DFT results

According to r2SCAN meta-GGA, SrZnGe (P63/mmc) has a net magnetic moment μ of 0.00 μB/atom.
According to r2SCAN meta-GGA, RbMg<sub>2</sub>Sb<sub>2</sub> (I4/mmm) has a second-highest principal plasma energy divided by the highest of 0.56.
According to r2SCAN meta-GGA, LuScIr<sub>2</sub> (Fm-3m) has a phonon-limited resistivity at room temperature along the most conductive direction (r2SCAN) of 3.54 μΩ-cm, a maximum-to-minimum directional resistivity ratio from the r²SCAN functional of 1, a phonon contribution to the resistivity at 77 K (Ziman formula, r2SCAN meta-GGA) of 0.63 μΩ-cm, a phonon-limited temperature coefficient of resistivity α (r2SCAN, 300 K) of 0.358 % per K, a Drude momentum relaxation time at room temperature calculated with r²SCAN of 92.1 fs and an intraband plasma energy at the r2SCAN level of 3.87 eV.
According to r2SCAN with independent particles and HSE06's gap, at 1550 nm, MgIn2Se4 (P21/m) (gap: HSE06, wavelength: 1550, thickness: 500) has a real part of the refractive index at 1550 nm (provided the direct gap exceeds the photon energy) of 2.54 and an optical birefringence at λ = 1550 nm (provided ħω is below the direct bandgap) of 0.021.
At the a calculation of effective masses (r2SCAN on HSE06's structure, without spin-orbit coupling) level, Mg2ZnPN (P4/mmm) shows an effective hole mass m<sub>h</sub>* along the direction of smallest mass of 0.30 m₀, a m<sub>h</sub>* along the heaviest direction of 0.62 m₀, a separation ΔE between the top valence band and the next lower band at the hole band edge of 1.80 eV, a smallest vertical gap to the next band up among states near the conduction band edge of 3.19 eV, a smallest energy separation to the next band among states near the valence band maximum of 0.11 eV and an energy separation between the CBM and the opposite-spin conduction band edge of 0.00 eV.
According to r2SCAN meta-GGA, PtSnS (Pca2<sub>1</sub>) has a m<sub>h</sub>* along the heaviest direction of 0.76 m₀, a separation ΔE between the top valence band and the next lower band at the hole band edge of 0.71 eV, a smallest vertical gap to the next band up among states near the conduction band edge of 0.26 eV, a smallest energy separation to the next band among states near the valence band maximum of 0.18 eV and a larger of the average electron and hole effective masses of 0.50 m₀.
As measured, LuPO4 (I41/amd) has a refractive index of 1.855 (at 589 nm, along c). According to an independent-particle absorption spectrum (r2SCAN, shifted to HSE06's gap), zircon-type LuPO<sub>4</sub> (gap: HSE06, wavelength: 589, thickness: 500) has a theoretical energy of the absorption threshold above the fundamental gap of 0.44 eV, a difference in optical absorption threshold between polarizations of 0.10 eV, an optical absorption coefficient α at 589 nm of 0.00 per μm, a maximum theoretical power conversion efficiency (PCE) of a solar absorber layer 500 nm thick of 0.0 %, a refractive index n (λ = 589 nm) of 1.78 and a birefringence at a wavelength of 589 nm of 0.068.
At the r2SCAN+rVV10 with independent particles and HSE06's gap, at long wavelengths level, NaGeNSe (Pca21) shows an IPA birefringence Δn(0) in the static limit of 0.248 and an independent-particle refractive index in the long-wavelength limit of 2.18.
According to r2SCAN meta-GGA, CoAlSi (P4/nmm) has a crystal density of 4.63 g cm⁻³, a crystal binding energy relative to isolated atoms of 4.64 eV/atom and a total DOS at the Fermi energy of 0.575 per eV per atom.
At the r2SCAN+rVV10 level, Rb2AuScI6 (Fm-3m) shows a theoretical electronic band gap of 1.44 eV.
According to r2SCAN meta-GGA, TbNi2Sn2 (P4/nmm) (remark: 4f moments left out) has a net magnetic moment μ of 0.00 μB/atom.
According to r2SCAN meta-GGA, Na<sub>6</sub>As<sub>2</sub>S<sub>7</sub> (R3) has a hydrostatic piezoelectric charge coefficient of 3.8 pC/N, a largest shear piezoelectric strain constant of 30.4 pC/N and a maximum thickness-shear electromechanical coupling coefficient k² of 11.3 %.
Measurements on ZnO (Fm-3m) find a density of 6.91 g/cm³ (rock salt). Measurements on ZnO (P63mc) find a cohesive energy of 3.78 eV per atom (printed per chemical bond, four bonds per atom pair). At the r2SCAN meta-GGA level, rock-salt ZnO shows a crystal density of 6.96 g cm⁻³, an energy relative to competing phases of 103 meV per atom and a crystal binding energy relative to isolated atoms of 3.69 eV/atom.
At the r2SCAN, from the optical spectrum level, PbTi<sub>4</sub>Cl<sub>4</sub> (P-3m1) shows an ω<sub>p</sub>,intra of 3.40 eV.
Measurements on CaAuBi (F-43m) find a volume of 26.80 Å³/atom (diffraction). According to r2SCAN meta-GGA, CaAuBi (P6<sub>3</sub>mc) has a cell volume per atom of 26.2 Å³/atom.
According to r2SCAN+rVV10, KBF<sub>4</sub> (I-42m) has a net magnetic moment μ of 0.00 μB/atom.
At the r2SCAN meta-GGA level, TaBeB (Pnma) shows a formation energy from the elements of -0.55 eV/atom.
At the r2SCAN, averaged at 300 K level, ScRhTe (F-43m) shows a ⟨m<sub>h</sub>*⟩ of 0.31 m₀.
According to r2SCAN+rVV10, Li<sub>2</sub>SnGeS<sub>4</sub> (Cm) has a theoretical dE_g/d ln V of 0.76 eV and a dE_g/dP of -26.6 meV per GPa.
At the r2SCAN meta-GGA level, L10 PtZn (P4/mmm) (species: O2) shows an energy liberated on incorporation of O<sub>2</sub> of 4.21 eV per molecule and an O<sub>2</sub> uptake by weight in the first reaction step of 4.1 %.
According to r2SCAN meta-GGA, Sc<sub>2</sub>ZrB<sub>4</sub>S (P-6m2) has a formation energy from the elements of -1.21 eV/atom.
At the HSE06 hybrid DFT level, Hg<sub>2</sub>WO<sub>4</sub> (P2/c) shows a theoretical minimum direct band gap of 3.48 eV.
According to a learned potential, at 300 K with vibrations, on a structure that the potential relaxed and DFT didn't, Li<sub>2</sub>LaIn (Fm-3m) has a volume at room temperature from a machine-learned potential including vibrational effects of 22.29 Å³/atom.
According to r2SCAN meta-GGA, Rb2W2O7 (P21/c) has a net magnetic moment μ of 0.00 μB/atom.